First-principles data

formula	symmetry	case	method	remark	result	observed
Zr2AuAs4	P-4m2	on the lattice of Zr2CuAs4	DFT-PBEsol	without LO-TO splitting	highest phonon wavenumber at q = 0 (without LO–TO splitting) 249 cm⁻¹	-
tetragonal BGe2LaRu2	P4/mmm	-	AM05	-	heat of formation -0.59 eV per atom	-
tetragonal As2CdCs2Mg	P-4m2	-	DFT-PBEsol	-	average electron effective mass 0.16 m0	-
rhombohedral AlO6ScY2	R-3	-	PET-OMat-S (machine-learned potential)	-	frequency of the lowest Γ-point optical mode (negative values denote imaginary frequencies) 120.3 cm⁻¹; average κL at 300 K 3.202 W/m·K; κph(300 K) perpendicular to the c axis 3.469 W/m·K; lattice contribution to the c-axis thermal conductivity at 300 K 2.667 W/m·K; lattice thermal conductivity (κxx + κyy + κzz)/3 at 300 K with one isotope per element 3.203 W/m·K	-
tetragonal BePbSb2	I-42d	+2% (100) biaxial strain, out-of-plane dimension fixed	r2SCAN-L	-	near-Fermi-level density of states (DOS, window half-width ≈ 0.2 eV) 0.124 states/eV per atom; ΔE vs. the undeformed cell 6.790 meV per atom; mean biaxial stress (tension positive) 1.801 GPa	-
tetragonal AuO2Rb5Te	P4/mmm	-	PET-OMAD-S (machine-learned potential)	-	volume 33.0 Å3/atom	-
Pt6Zn2N	Fm-3m	-	r2SCAN+rVV10	-	heat of formation 0.02 eV per atom	-
rhombohedral BaCuSrZn	R3m	-	r2SCAN+D3(BJ)-ATM	doubtful	average electron speed at the Fermi level 3.744 10⁵ m/s	-
rhombohedral O12WY6	R-3	(11-20) biaxial strain, ε = +1.5%	DFT (r2SCAN)	-	ΔE vs. the undeformed cell 4.774 meV per atom; mean biaxial stress (tension positive) 3.683 GPa	-
tetragonal HfIr2Si2	I4/mmm	-	DFT-PBEsol	-	C33 414.8 GPa; C44 77.68 GPa; VRH Poisson's ratio 0.305; longitudinal sound velocity vl (polycrystalline) 5.243 km/s; S-wave velocity of the polycrystalline material 2.779 km/s; Debye characteristic temperature from elastic data 373.4 K	-
tetragonal AsCa2NaO	P4/mmm	-	SOGGA	-	calculated Eg 0.79 eV	-
orthorhombic Mo3Rh5	Amm2	-	r2SCAN-L	-	volume 14.5 Å3/atom	-
Sr3AsBr3	Pm-3m	-	hybrid DFT (HSE06)	-	calculated minimum direct band gap 2.299 eV; direction-averaged hole mass mh (harmonic mean) 0.400 m0	-
orthorhombic BiHgOTe	Cmme	at a pressure of 1.5 GPa	MACE-MPA-0 (machine-learned potential)	without LO-TO splitting	highest phonon wavenumber at q = 0 (without LO–TO splitting) 369 cm⁻¹	-
rhombohedral Br6CdLi2Pb	R3	-	hybrid DFT (HSE06)	-	calculated minimum direct band gap 4.137 eV	-
monoclinic Al3AsPSb	Cm	at a pressure of 1 GPa	DFT-PBEsol	-	volume 23.6 Å3/atom	-
monoclinic Au2Pt	C2/m	-1.2% strain applied along the [100] axis	DFT-PBEsol	-	volume 16.3 Å3/atom	-
orthorhombic AuNa	Cmcm	-	DFT (r2SCAN)	-	crystal density 9.098 g/cm^3; average nearest-neighbor distance ⟨dNN⟩ 2.848 Å; length of lattice vector a 2.848 Å; b 11.27 Å; c-axis lattice parameter 5.002 Å; mean distance between the sodium site and the 7 closest atoms 2.960 Å	-
Cd2Pb2SeTe3	R3m	-	hybrid DFT (HSE06)	-	calculated minimum direct band gap 1.719 eV; direction-averaged hole mass mh (harmonic mean) 0.714 m0	-
TiAu2	P4/nmm	-	r2SCAN+rVV10	-	volume 17.0 Å3/atom	TiAu2 (I4/mmm): volume 16.74 Å³/atom (diffraction)
monoclinic Ga2Na2OSe3	C2	-1% strain applied along the [010] axis	DFT-PBEsol	-	frequency of the lowest Γ-point optical mode (negative values denote imaginary frequencies) 59.94 cm⁻¹; mean high-frequency relative permittivity 5.320; directionally averaged long-wavelength refractive index 2.307	-
Li4BaP2	R-3m	-	hybrid DFT (HSE06)	-	calculated minimum direct band gap 2.093 eV	-
BaPdH2	R-3m	-	PET-OMat-S (machine-learned potential)	without LO-TO splitting	highest phonon wavenumber at q = 0 (without LO–TO splitting) 1792 cm⁻¹	-
CdZn5S4Se2	P3m1	-	PBEsol+D3(BJ)	-	heat of formation -0.74 eV per atom	-